Simulation summary

hexagonal AlC$_{3}$Cr$_{2}$Ti$_{2}$ [P6$_{3}$/mmc] by AM05 → density of states within about 0.4 eV of the Fermi level 0.581 states/eV per atom, spin polarisation near the Fermi level 13.76 %, largest spin moment on one atom 0.740 μB
orthorhombic Cd$_{4}$HgSeTe$_{4}$(100) surface [Imm2], 6.8 Å thick by HSE06 → electron affinity 3.70 eV
trigonal Si$_{2}$Ta [P3$_{1}$12], Ti$_{Si}$ center, site fraction 1/18 by vdW-DF-cx → density of states within about 0.4 eV of the Fermi level 0.339 states/eV per atom
monoclinic La$_{6}$NS$_{2}$Se$_{3}$(010) surface [C2/m], 12.3 Å thick by BEEF-vdW → work function 3.04 eV
trigonal Bi$_{2}$Te [P-3m1], Mn$_{Bi}$ center (site 2 of 3), site fraction 1/24 by SOGGA (remark: doubtful: it includes the strain energy of another functional's geometry) → substitution energy 0.63 eV
Pu4O4ICl3 [I4mm] by HSE06 → net magnetic moment 1.67 μB per atom
tetragonal HfN$_{5}$Zr$_{4}$ [I4/mmm], Nb$_{Zr}$ center (site 2 of 2), Nb doping level: 25% by mBEEF (remark: doubtful: the average over energy may be far from the value at the Fermi level itself, and can even change the other way) → density of states within about 0.4 eV of the Fermi level 0.320 states/eV per atom
B19 AuTi [Pmma] by HISS → volume 17.0 Å³ per atom [experiment: AuTi (Pm-3m): volume 17.23 Å³/atom (diffraction)]
Cd2SnBr6 [C2/m], sheet, 1 layer by HISS+SOC → ionization potential 7.21 eV
trigonal Ge$_{4}$Ir [P3$_{1}$21], Sc$_{Ir}$ center, site fraction 1/6 by r²SCAN → substitution energy 1.94 eV
monoclinic Mg$_{5}$O$_{6}$V(010) surface [C2/m], 9.0 Å thick by HSEsol (remark: doubtful) → net magnetic moment 0.21 μB per atom
orthorhombic Ag$_{2}$GeS$_{3}$(100) surface [Imm2], 5.7 Å thick by HSE06 → electron affinity 4.12 eV
rhombohedral PbSSeSn [R3m], neutral V$_{S}$ center (next to 6 Pb), cell size N$_{atoms}$ = 32 by PBEsol → mean outward shift of the defect site's first shell of neighbours -0.075 Å, largest shift of a host atom 0.112 Å
orthorhombic NiSc$_{3}$Zn$_{2}$(010) surface [Cmmm], 13.7 Å thick by r²SCAN → work function 3.93 eV
Hf2MnIr [Fm-3m], neutral Mn vacancy, 32-atom cell by r²SCAN → density of states within about 0.4 eV of the Fermi level 0.246 states/eV per atom
tetragonal MoRhTi$_{3}$W [I4/mmm] by LDA → density of states within about 0.4 eV of the Fermi level 1.013 states/eV per atom
MgGa3 [Pm-3m], (111) surface, 4.8 Å film by WC (remark: doubtful: it includes the strain energy of another functional's geometry) → surface energy 0.60 J/m²
trigonal S$_{7}$SeSn$_{2}$Ta$_{2}$ [P3m1], neutral Ta$_{Sn}$ center (site 2 of 2), cell size N$_{atoms}$ = 48 by HSEsol → density of states within about 0.4 eV of the Fermi level 0.293 states/eV per atom
hexagonal Al$_{3}$Ge$_{2}$Mg$_{3}$Pd [P-62m] by MACE-MPA-0 (machine-learned potential) → volume 18.0 Å³ per atom
Pt6Ni5Si [Cmmm], (010) surface, 11.5 Å film by r²SCAN → surface energy 2.25 J/m²
rhombohedral C$_{3}$N$_{6}$Y$_{2}$ [R-3c], Ba$_{Y}$ center, site fraction 1/8 by r²SCAN → net spin moment of the cell 1 μB, largest spin moment on one atom 0.060 μB
monoclinic Al$_{2}$Ca$_{2}$Ga [C2/m], Sn$_{Ga}$ center, site fraction 1/6 by PBEsol → density of states within about 0.4 eV of the Fermi level 0.469 states/eV per atom
triclinic Al$_{2}$Ga$_{2}$S$_{2}$SeTe$_{3}$ [P1] by MS2 (remark: doubtful: it includes the strain energy of another functional's geometry) → formation energy -0.63 eV per atom
ZnIn2 [Fm-3m] by WC (remark: doubtful) → density of states within about 0.4 eV of the Fermi level 0.326 states/eV per atom